How well do first-principles methods describe EuGa2Al2 (I4/mmm)?

### Lattice constant c
| source | value | notes |
|---|---|---|
| DFT (PBEsol) | 10.9 Å | calculated |
| DFT (PBE) | 11.04 Å | calculated |
| lab | 10.967 Å | single crystal, 298 K, synchrotron single-crystal X-ray diffraction |
| lab | 10.957 Å | single crystal, 85 K, synchrotron single-crystal X-ray diffraction |

### Net moment
| source | value | notes |
|---|---|---|
| DFT (PBE) | 1.397 μB/atom | calculated |
| PBEsol+SOC | 1.384 μB/atom | calculated |
| DFT (PBEsol) | 1.395 μB/atom | calculated |
| HSE06 hybrid DFT | 1.412 μB/atom | calculated |
| r2SCAN meta-GGA | 1.408 μB/atom | calculated |
| lab | 1.4 μB | saturation moment per atom, tetragonal ordered BaAl4-type, Al on 4d and Ga on 4e, single crystal, 1.8 K, magnetisation isotherms up to 7 T |

### Lattice constant a
| source | value | notes |
|---|---|---|
| DFT (PBEsol) | 4.221 Å | calculated |
| DFT (PBE) | 4.287 Å | calculated |
| lab | 4.334 Å | single crystal, 85 K, synchrotron single-crystal X-ray diffraction |
| lab | 4.33 Å | tetragonal ordered BaAl4-type, Al on 4d and Ga on 4e, 90 K, single crystal X-ray diffraction |
| lab | 4.339 Å | single crystal, 298 K, synchrotron single-crystal X-ray diffraction |